Simulation summary

[PBE+D3(BJ)] Sn5S3Se7 (No. 8), (010) plane strained biaxially by +2.4%: theoretical minimum direct energy gap = 0.722 eV
[PBE0@PBE] InGa5Al2Te8 (No. 156): theoretical minimum direct energy gap = 1.792 eV
[DFT (PBE)] HfSnTe4 (I-4): theoretical minimum direct energy gap = 0.603 eV
[HSE06 hybrid DFT] GaAlAs2 (No. 115): theoretical minimum direct energy gap = 1.871 eV
[HSE06@PBE] corundum-type indium oxide, (0001) plane strained biaxially by -1%: theoretical minimum direct energy gap = 2.459 eV; vs experiment: unstrained In2O3 (Ia-3): optical gap = 3.7 eV
[HSE06 hybrid DFT] ZnCdSe2 (No. 156), (0001) biaxial strain, ε_∥ = +3.6%, ε_⊥ = 0: theoretical minimum direct energy gap = 1.550 eV; vs experiment: unstrained ZnCdSe2 (alloy, F-43m): band gap = 2.1 eV (experimental value quoted from Adachi's 2009 compilation)
[HSE06 hybrid DFT] Pb2ScTaO6 (lead scandium tantalate) (No. 25), keeping the Ba2ScTaO6 lattice: theoretical minimum direct energy gap = 3.825 eV
[DFT (PBEsol)] PtPdS4, 2D slab, biaxial in-plane strain ε = -1.5%: theoretical minimum direct energy gap = 1.323 eV
[DFT (PBEsol)] ScGa2N3 (No. 156): theoretical minimum direct energy gap = 1.950 eV
[HSE06@PBE] SnPtS4 (No. 74), shear strain of +4.5% between the [100] and [010] directions: theoretical minimum direct energy gap = 1.823 eV
[DFT (PBEsol)] strontiofluorite (strontium fluoride), (110) biaxial strain, ε_∥ = +1%, ε_⊥ = 0: theoretical minimum direct energy gap = 6.885 eV
[HSEsol] Ba2TiSnO6 (P4/mmm), on the lattice of Sr2TiSnO6: theoretical minimum direct energy gap = 3.569 eV
[PBE0] GaAs (gallium arsenide) (No. 205), keeping the InAs lattice (remark: doubtful: the k-mesh, or the interpolation on it, may be too coarse): theoretical minimum direct energy gap = 0.672 eV; vs experiment: unstrained GaAs (cubic, F-43m): band gap = 1.35 eV
[HSE06 hybrid DFT] Al4PAs3 (Amm2): theoretical minimum direct energy gap = 2.154 eV
[PBEsol0] MgCd3Zn2O6 (No. 8), (001) plane strained biaxially by +1.6%: theoretical minimum direct energy gap = 2.345 eV
[HSE06@PBE] BaSe3 (barium triselenide) (No. 113), (001) plane strained biaxially by +0.75%: theoretical minimum direct energy gap = 1.908 eV; vs experiment: unstrained BaSe3 (P-421m): smallest direct gap = 1.7 eV (powder, optical absorption edge)
[DFT (PBEsol)] Ga2SeS, 2D slab: theoretical minimum direct energy gap = 2.329 eV
[LAK] Ga3Al2Sb5 (No. 119): theoretical minimum direct energy gap = 0.853 eV; vs experiment: Al0.4Ga0.6Sb (alloy, F-43m): band gap = 1.16 eV (300 K, cast ingot, p-type 8.6e17 to 2.8e18 cm-3, optical)
[HSE06@PBE] alpha-NaAlO2 (R-3m), +2.4% biaxial strain in the (0001) plane: theoretical minimum direct energy gap = 6.150 eV
[LAK] Mg2SnGeO6 (No. 146), shear strain of +2.25% between the [1-100] and [0001] directions: theoretical minimum direct energy gap = 4.556 eV
[WC] rutile magnesium fluoride (No. 136), -4.5% strain applied along the [100] axis: theoretical minimum direct energy gap = 6.825 eV; vs experiment: unstrained MgF2 (P42/mnm): band gap = 12.2 eV
[DFT (PBE)] InGaS2, 2D slab, biaxial in-plane strain ε = +1%: theoretical minimum direct energy gap = 1.711 eV
[revPBE] wurtzite SiGe (No. 186): theoretical minimum direct energy gap = 0.400 eV
[DFT-LDA] BaMn2Bi2 (No. 139), (100) plane strained biaxially by +2.4% (remark: doubtful: the gap is so narrow that the bands may be crossed or inverted): theoretical minimum direct energy gap = 0.165 eV